First-principles data

Compound & Space group & System & Method & Remark & Result & measured \\
\hline
monoclinic LaCoO$_3$ & C2/c & (1-11) surface & r²SCAN & - & surface formation energy 1.27 J m⁻² & - \\
monoclinic Al$_{48}$TiGe$_{11}$O$_{96}$ & C2/m & - & r²SCAN & - & average volume per atom 9.9 Å³/atom & - \\
tetragonal Cu$_2$GaBS$_4$ & I-4 & neutral vacant Cu site, Cu-rich chemical potentials & r²SCAN & - & ΔE$_f$ 0.55 eV & - \\
luzonite-type In$_3$GaAs$_4$ & P-43m & - & r²SCAN & - & density 5.49 g/cc; decomposition energy (negative if stable) 16 meV/atom; E$_{coh}$ 3.07 eV atom⁻¹ & - \\
orthorhombic SiO$_2$ & Ibam & O-site N & the study of a defect in DD-RSH-CAM (with r2SCAN's lattice and size correction) & - & donor level below the CBM (DD-RSH-CAM) 7.52 eV; defect acceptor level above the VBM (DD-RSH-CAM) 6.04 eV; deepest defect level from the nearest band edge (DD-RSH-CAM) 4.86 eV & - \\
Hf5N4 & P-3m1 & - & r²SCAN & - & average volume per atom 12.9 Å³/atom & - \\
cubic perovskite SrTaO3 & Pm-3m & (221) surface & r2SCAN+rVV10 & - & surface formation energy 1.49 J m⁻² & - \\
KSrVO4 & Pnma & - & r2SCAN+rVV10 & - & density 3.79 g/cc; decomposition energy (negative if stable) -41 meV/atom; E$_{coh}$ 5.66 eV atom⁻¹ & - \\
monoclinic TeSe$_2$ & C2 & - & r2SCAN+rVV10 & - & shear elastic modulus 13 GPa; modulus of elasticity in tension 34 GPa & - \\
orthorhombic GdMg$_2$Ru & Cmcm & - & r²SCAN & - & shear elastic modulus 29 GPa; modulus of elasticity in tension 76 GPa & - \\
orthorhombic BiIn$_2$Te$_3$ & Immm & interstitial Cl & r2SCAN+rVV10 & - & lattice volume expansion due to a single chlorine interstitial 47.3 Å3; change in total magnetization of the cell upon insertion of one Cl atom 0.00 μ_B & - \\
V8GaC4 & C2/m & - & r²SCAN & - & shear elastic modulus 88 GPa; modulus of elasticity in tension 233 GPa & - \\
triclinic Bi$_7$GaTi$_{16}$O$_{44}$ & P1 & - & r2SCANh & - & average volume per atom 12.1 Å³/atom & - \\
orthorhombic V$_2$C & Pbcn & (110) surface & LDA & - & E$_{vac}$ − E$_F$ 3.45 eV & - \\
monoclinic YMg$_{11}$Ni & C2/m & - & r²SCAN & - & formation energy per atom -0.04 eV atom⁻¹ & - \\
WC-type VN & - & (10-11) surface & RPBE & - & RPBE molecular adsorption energy of N$_2$ -0.81 eV & - \\
trigonal Na$_3$ScBr$_6$ & P-31c & - & an optimally tuned hybrid with spin-orbit coupling & - & calculated energy gap 6.88 eV & - \\
K3GeTe3 & C2/m & - & r²SCAN & - & average volume per atom 38.5 Å³/atom & K3GeTe3 (C2/c): volume 37.66 Å³/atom (diffraction) \\
orthorhombic Ca$_3$Co$_2$Sn$_7$ & Cmmm & - & r²SCAN & the magnetic order is undecided & net spin moment 0.00 μB/atom & - \\
cubic Rb$_2$LiTbCl$_6$ & Fm-3m & - & HSE & 4f levels left out & calculated energy gap 6.39 eV & - \\
orthorhombic SnGeO$_4$ & Cmmm & - & HSE & - & formation energy per atom -1.64 eV atom⁻¹ & - \\
orthorhombic SnSe & Pnma & - & DD-r2SCANH with spin-orbit coupling & - & DD-r2SCANH minimum direct gap minus fundamental gap 0.30 eV & - \\
cubic ScRh$_3$B & Pm-3m & - & r²SCAN & - & density 8.84 g/cc; decomposition energy (negative if stable) -30 meV/atom; E$_{coh}$ 6.11 eV atom⁻¹; DOS(E$_F$) 0.68 per eV per atom & - \\
monoclinic Mn$_8$Ni$_9$Al$_{18}$Bi & C2/m & - & r²SCAN & - & shear elastic modulus 61 GPa; modulus of elasticity in tension 156 GPa & - \\